First-principles data

BeHg4Se5 [No. 82], (001) biaxial strain, ε = +2%
functional: DFT-HSE06
atomic volume: 27 Å³ per atom

Cu2CdI4 [No. 121]
functional: DFT-PBEsol
remark: without LO-TO splitting
maximum zone-center phonon frequency (no LO-TO splitting): 148 cm⁻¹

In4Al2NAs5 [No. 6]
functional: DFT-r2SCAN
average nearest-neighbor distance at the 4-coordinate As site: 2.556 angstrom

Ti6NbAlC4 [P-6m2]
functional: DFT-r2SCAN
theoretical density: 4.904 g cm⁻³
⟨d_NN⟩: 2.241 angstrom
lattice constant a: 3.047 angstrom
unit-cell edge length c: 19.16 angstrom
average nearest-neighbor distance at the 12-coordinate Nb site: 3.053 angstrom

Cs3RbAu2As2 [No. 6]
functional: MACE-MPA-0 (machine-learned potential)
remark: doubtful: it relaxed to a cell whose proportions differ from the given one's by over 8%; without LO-TO splitting
maximum zone-center phonon frequency (no LO-TO splitting): 196 cm⁻¹

GeSi5C2 [Amm2]
functional: DFT-PBEsol
remark: without LO-TO splitting
maximum zone-center phonon frequency (no LO-TO splitting): 640 cm⁻¹

La2Mn2O3S2 [No. 139]
functional: DFT-HSE06
calculated minimum direct energy gap: 3.086 eV
maximum spin magnetic moment on a single atom: 4.206 μ_B

MgCdSi2Sb4 [No. 82]
functional: PET-OMat-S (machine-learned potential)
incompressibility: 42 GPa

Sn2ZnSSe2 [No. 156]
functional: PET-MAD-S 1.6 (machine-learned potential)
atomic volume: 31 Å³ per atom

Mo [Im-3m], -1.6% biaxial strain in the (110) plane
functional: DFT (LDA)
atomic volume: 15 Å³ per atom
measured: unstrained Mo (Im-3m): volume = 15.58 Å³/atom (diffraction)

Zn3V2O8 [No. 2], under an applied pressure of 10 GPa
functional: DFT-r2SCAN
lowest Γ-point phonon frequency excluding acoustic modes (imaginary reported as negative): -74.83 cm⁻¹

BaSm2O3 [No. 164], constrained to the BaLa2O3 lattice
functional: DFT-HSE06
remark: doubtful: the cell isn't fully relaxed
net spin moment: 1.9 μ_B/atom